First-principles data

crystal  space group  case  expt.  functional  remark  result
Pb5S4Te  C2/m  (010) surface, 4.3 Å film  -  r2SCAN  -  calculated E_gap 1.89 eV
rock salt LaSe  Fm-3m  -  -  vdW-DF2  -  electronic DOS in a window of about ±0.4 eV centered on the Fermi energy 0.658 states/eV per atom
ZnSiN2 (11-20) surface  P3m1  thickness t = 4.6 Å  -  PBE  -  mean nearest-neighbor separation 1.767 angstrom; film thickness measured between the outermost atomic centers 3.473 angstrom; shortest interatomic distance 1.649 angstrom
titanium tin oxide (TiSnO4)  F-43m  Ga-for-Ti substitution, substituted fraction x = 1/4  -  PBEsol  -  net spin magnetization integrated over the cell 1 μ_B; max. atomic spin moment ms 0.158 μ_B
hafnium nickel arsenide (HfNi4As2)  -  (001)-cut slab, ≈8-Å-thick layer with the outermost Ni substituted by Co, indices in the ordered crystal's lattice basis  -  PBE  -  net magnetic moment μ 0.40 Bohr magnetons per atom
Al2CO (11-20) surface  P-6m2  thickness t = 6.9 Å  -  HSE06@PBE  -  electron affinity χ 2.63 eV
rock salt NiO (1 1 0) surface  -  thickness t = 7.4 Å  bulk NiO (NaCl type, Fm-3m): band gap 4.0 eV  optB86b-vdW  not the ground state; doubtful  calculated E_gap 0.00 eV
tin cadmium fluoride (SnCd2F6)  I4/mmm  (1 0 0)-oriented surface, thickness t = 4.0 Å  -  optB88-vdW  -  calculated minimum direct energy gap 2.784 eV
hafnium zirconium carbide (HfZrC2)  P4/mmm  (1 1 0)-oriented surface, thickness t = 7.0 Å  -  r2SCAN+SOC  -  electronic DOS in a window of about ±0.2 eV centered on the Fermi energy 0.151 states/eV per atom
Hf2ZrS5Te  Cm  ultrathin sheet, 2L  -  LDA  doubtful  electronic DOS in a window of about ±0.2 eV centered on the Fermi energy 0.118 states/eV per atom
Sr2MnO4  I4/mmm  (001) surface, 12.5 Å film  -  r2SCAN  not the ground state; doubtful: it includes the strain energy of another functional's geometry  surface energy per unit area 0.67 J/m2
yttrium scandium nitride (YSc4N5)  I4/mmm  -  -  PET-OMAD-S (machine-learned potential)  -  elastic stiffness constant C44 149.8 GPa
rutile-type ZrO2 (0 0 1) surface  P4_2/mnm  thickness t = 8.2 Å  bulk ZrO2 (monoclinic, P21/c): smallest direct gap 5.3 eV (electron energy loss spectroscopy)  HSE06@PBE  -  calculated minimum direct energy gap 5.015 eV
strontium copper antimonide (SrCu2Sb2)  P4/nmm  (1 0 0)-oriented surface, thickness t = 11.3 Å  bulk SrCu2Sb2 (P4/nmm): band gap 0 eV (a metal, no gap)  r2SCAN  -  calculated E_gap 0.00 eV
scandium aluminum indium nitride (Sc2AlInN4)  Pmm2  -  -  r2SCAN+rVV10  doubtful: it includes the strain energy of another functional's geometry  mixing energy relative to ScInN2 and ScAlN2 in the Pmmn structure 70.73 meV per atom
LuAl3O6  R3  neutral Al vacancy (site 1 of 3), 40-atom cell  -  r2SCAN  -  net spin magnetization integrated over the cell 3 μ_B; max. atomic spin moment ms 0.478 μ_B
Sc2PbSnO6  R3  neutral Sc vacancy (site 1 of 2), 30-atom cell, from the pure elements  -  LDA  doubtful: it includes the strain energy of another functional's geometry  E_f 10.11 eV
KY2AgO4  C2/m  (010) surface, 3.4 Å film  -  PBE  -  electron affinity χ 1.68 eV
D03 Fe3Si  -  -  ordered moment 1.35 μB (DO3 ordered, for Fe, polarized neutron diffraction)  PBE  -  electronic DOS in a window of about ±0.2 eV centered on the Fermi energy 0.758 states/eV per atom; Fermi velocity averaged over the Fermi surface 2.633 10⁵ m/s; electron spin polarization in an energy window around EF -10.72 %; max. atomic spin moment ms 2.524 μ_B
Fe-Co-Ni compound Fe2CoNi  Cmcm  -  -  PET-OMat-S (machine-learned potential)  -  ΔHf 0.00 eV/atom
GeSiO4 (0 0 1) surface  P2_1  thickness t = 14.0 Å  -  LDA  -  VBM depth below vacuum 8.20 eV
Ru-Co-Cu-Al compound RuCoCuAl3  Amm2  -  -  PBE  -  volume per atom 12.8 A^3/atom
B1 AgCl  -  -  static permittivity 11.15 (295 K)  PBE  -  total (electronic + ionic) dielectric constant 15.3
vacancy-ordered double perovskite Rb2WCl6  Fm-3m  neutral Rb vacancy, 36-atom cell  -  PBE  doubtful: the average over energy may be far from the value at the Fermi level itself, and can even change the other way  electronic DOS in a window of about ±0.4 eV centered on the Fermi energy 0.753 states/eV per atom